DFT results

With PBE, we obtain for BaSnO3 [I4/m, no. 87] (on the lattice of BaTiO3) a mean electron mass of 0.35 electron masses. In the lab, BaSnO3 (cubic perovskite, Pm-3m) shows an electron mass of 0.36 m_e (film, 7.6e+20 carriers per cm³, degenerate n-type, raised by nonparabolicity).
Calculations on MnFe2Pd4Pt5 [Pmm2, no. 25] with TPSS yield a net moment of 1.10 μB per atom.
With HSE06@PBE, we obtain for Os4GeSi3 [R3] (-3% biaxial strain in the (11-20) plane) (remark: doubtful: the step to a band edge, which was taken from another method's bands, may not hold here) a calculated band gap of 0.62 eV.
Calculations on CdMnSe2 [Cm, no. 8] (+2.25% uniaxial strain along [001]) with r2SCAN yield a net moment of 0.00 μB per atom.
Calculations on α-PbO2-type MgF2 with revPBE+D3 yield a shear modulus (Hill average) of 43.18 GPa, a Young's modulus (Hill average) of 111.3 GPa, a highest zone-centre vibration of the computed cell of 510.0 cm⁻¹, a Poisson's ratio (Hill average) of 0.289, a longitudinal speed of sound in a polycrystal of 6.926 km/s and a transverse speed of sound in a polycrystal of 3.771 km/s. Experimentally, MgF2 (P42/mnm) has a shear modulus of 53.9 GPa, a Young's modulus of 114 GPa (polycrystal) and a Poisson's ratio of 0.269. Experimentally, MgF2 (rutile, P42/mnm) has a longitudinal speed of sound of 7.4 km/s (polycrystal) and a transverse speed of sound of 4.14 km/s (polycrystal).
Calculations on HfZrNb2S8 [C2/m] with PET-OMAD-S (machine-learned potential) yield a volume of 20.2 Å³ per atom.
With WC, we obtain for HfZr2N3 [P-3m1, no. 164] (-2.4% uniaxial strain along [11-20]) a density of states within about 0.4 eV of the Fermi level of 0.316 states/eV per atom.
Calculations on Si3H [P-3m1, no. 164] (-1% biaxial strain in the (0001) plane) with LDA (VWN) yield a calculated band gap of 0.76 eV.
With revPBE, we obtain for cubic TiO a density of states within about 0.2 eV of the Fermi level of 0.603 states/eV per atom and a mean Fermi velocity of 5.783 10⁵ m/s.
With PBE+U, we obtain for Na3Gd3IrAs4 [P63mc] an energy of formation of -0.76 eV per atom.
With rigid-ion Morse (force field), we obtain for rutile SnO2 [P42/mnm] (+2% biaxial strain in the (001) plane) a volume of 12.3 Å³ per atom. In the lab, unstrained SnO2 (P42/mnm) shows a volume of 11.92 Å³/atom (diffraction).
With PBE, we obtain for ZrNbN2 [P-6m2] (+3% biaxial strain in the (0001) plane, other dimensions held) (remark: without LO-TO splitting) a top optical phonon of 584 cm⁻¹.
Calculations on Ti3VO8 [C2/m, no. 12] (-1.5% biaxial strain in the (100) plane) with PBEsol yield a net moment of 0.08 μB per atom.
Calculations on cubic perovskite KNiF3 [Pm-3m, no. 221] (+3% biaxial strain in the (001) plane) with PBEsol+U yield a largest spin moment on one atom of 1.742 μB. Measurements on unstrained KNiF3 (perovskite, Pm-3m) find an ordered moment of 1.9 μB (for Ni, neutron diffraction).
With PBEsol, we obtain for phenacite-type Ge3N4 (+3% biaxial strain in the (0001) plane) a mean electron mass of 0.21 electron masses.
With PBEsol, we obtain for an atomically thin sheet of In2Ga2SSe3 (+2.4% biaxial strain in its plane) (remark: doubtful) an ionization potential of 5.81 eV.